According to LDA, Hg1 Si4 [Ccce] (cell parameters taken from CuSi4) has a density of states within about 0.4 eV of the Fermi level of 0.396 states/eV per atom.
At the r²SCAN level, Br2 Co1 [P-3m1] (FM state) shows a largest spin moment on one atom of 2.573 μB. When Br2 Co1 (P-3m1) is measured, the ordered moment is 2.8 μB (for Co, by neutron diffraction).
At the r²SCAN level, AlNbO4 [Cmmm] shows an energy of formation of -3.0 eV/atom.
At the RPBE level, Hf1 Nb1 O8 V2 [C2/m] (+1.2% (100) biaxial strain) shows a net moment of 0.2 μB/atom.
At the r²SCAN level, Sc4YAlN6 [C2/m] shows a hole mass (harmonic mean over directions) of 0.393 m_e.
According to PBEsol, perovskite TiFeO3 [Pnma] (+1% biaxial strain in the (100) plane) (remark: not the ground state) has a net moment of 0.8 μB/atom.
According to MACE-MPA-0 (machine-learned potential), Co5 Ru3 [Pmm2] (+1.5% (010) biaxial strain) has a volume of 12 Å³/atom.
At the PBEsol level, O6 Pb1 Sr1 Zr2 [Pmm2] (cell parameters taken from CaPbZr2O6) (remark: doubtful) shows a mean electron mass of 1.37 m_e.
According to PET-OMat-S (machine-learned potential), Ca1 Mn1 O3 [Pm-3m] (pressure: 2.5 GPa) has a volume of 11 Å³/atom.
At the r²SCAN level, Rh3Si2 [P-3m1] (-2% biaxial strain in the (0001) plane) shows a lattice constant a of 3.888 Å, a lattice constant c of 5.203 Å, a density of 8.894 g/cm³, a mean distance to the nearest neighbour of 2.368 Å, a shortest distance from Si to its first shell of neighbours of 2.339 Å and a longest distance from Si to its first shell of neighbours of 2.782 Å.
According to PBE, Ga2 N1 Sb1 [P3m1] has a density of states within about 0.2 eV of the Fermi level of 0.346 states/eV per atom.
At the PBE level, Eu1 Os4 Sb12 [Im-3] (under uniaxial strain of +3% in the [111] direction, other dimensions fixed) (remark: doubtful) shows a density of states within about 0.4 eV of the Fermi level of 0.575 states/eV per atom and a spin polarisation near the Fermi level of 27.87 %.
According to PET-OMat-S (machine-learned potential), Fe2 Mn1 Pd3 [P4/mmm] (applied [001]–[100] shear of +3%) has an energy relative to the unstrained cell of 3.506 meV/atom and a shear stress of 2.628 GPa.
At the WC level, O2 Ti1 [P3_121] shows a calculated smallest direct gap of 3.540 eV. When O2 Ti1 (anatase, I41/amd) is measured, the smallest direct gap is 3.5 eV.
According to PBEsol, C3 Ta2 Zr1 [I4/mmm] has a density of states within about 0.2 eV of the Fermi level of 0.296 states/eV per atom, a Drude plasma energy (mean over directions) of 6.683 eV, a Drude plasma energy (in the basal plane) of 6.598 eV, a Drude plasma energy (along c) of 6.850 eV, a resistivity times mean free path, ρλ (mean over directions) of 9.159 10⁻¹⁶ Ω m² and a resistivity times mean free path, ρλ (in the basal plane) of 9.332 10⁻¹⁶ Ω m².
According to r²SCAN+rVV10, Mo1 Se4 Ta1 [P-6m2] (+0.8% uniaxial deformation along [11-20]) has a density of states within about 0.2 eV of the Fermi level of 0.407 states/eV per atom.